{"compound": "SiGeC₁₄", "space_group": "Imm2", "method": "PET-OMAD-S (machine-learned potential)", "average volume per atom [Å^3/atom]": 7.0}
{"compound": "Ge₂Sb₂SeTe₄", "space_group": "Cm", "method": "MACE-MPA-0 (machine-learned potential)", "average volume per atom [Å^3/atom]": 31.4}
{"compound": "B2NP", "space_group": "P3m1", "system": "at 2 GPa", "method": "GFN1-xTB (tight binding)", "average volume per atom [Å^3/atom]": 9.6}
{"compound": "rutile SnO2", "space_group": "P42/mnm", "system": "-3% biaxial strain in the (001) plane", "method": "GGA-PBE", "average volume per atom [Å^3/atom]": 12.1, "measured": "unstrained SnO2 (P42/mnm): volume 11.92 Å³/atom (diffraction)"}
{"compound": "Mg3ZnS4", "space_group": "Cm", "method": "PET-OMAD-S (machine-learned potential)", "average volume per atom [Å^3/atom]": 21.7}
{"compound": "Cs₂SnBrI₅", "space_group": "I4mm", "method": "PET-OMAD-S (machine-learned potential)", "average volume per atom [Å^3/atom]": 41.8}
{"compound": "LiNO3", "space_group": "R-3c", "method": "MACE-MPA-0 (machine-learned potential)", "average volume per atom [Å^3/atom]": 10.3}
{"compound": "Ta₂Nb₂WP₅", "space_group": "R-3m", "method": "GGA-PBE", "average volume per atom [Å^3/atom]": 16.2}
{"compound": "In4Ga3AlN8", "space_group": "Pm", "system": "+1% biaxial strain in the (001) plane", "method": "GFN1-xTB (tight binding)", "average volume per atom [Å^3/atom]": 15.0}
{"compound": "yttrium niobate", "space_group": "P-42₁m", "method": "GGA-PBEsol", "average volume per atom [Å^3/atom]": 13.0, "measured": "YNbO4 (C2/c): volume 12.22 Å³/atom (diffraction)"}
{"compound": "PbMgSSe", "space_group": "R3m", "system": "at 2 GPa", "method": "PW91", "average volume per atom [Å^3/atom]": 26.8}
{"compound": "YScIn₂N₄", "space_group": "Cmmm", "method": "GGA-PBEsol", "average volume per atom [Å^3/atom]": 12.6}
{"compound": "Pb₃SSe₂", "space_group": "P-3m1", "method": "MACE-MPA-0 (machine-learned potential)", "average volume per atom [Å^3/atom]": 29.2}
{"compound": "indium bismuthide", "space_group": "P6₃/mmc", "method": "r²SCAN", "average volume per atom [Å^3/atom]": 30.9, "measured": "InBi (P4/nmm): volume 29.88 Å³/atom (diffraction)"}
{"compound": "8H-silicon carbide", "method": "MACE-MPA-0 (machine-learned potential)", "average volume per atom [Å^3/atom]": 10.6, "measured": "volume 10.34 Å³/atom (8-layer polytype, diffraction)"}
{"compound": "Pt₂Ni₆GeSi₇", "space_group": "Pm", "system": "at 15 GPa", "method": "GGA-PBE", "average volume per atom [Å^3/atom]": 12.2}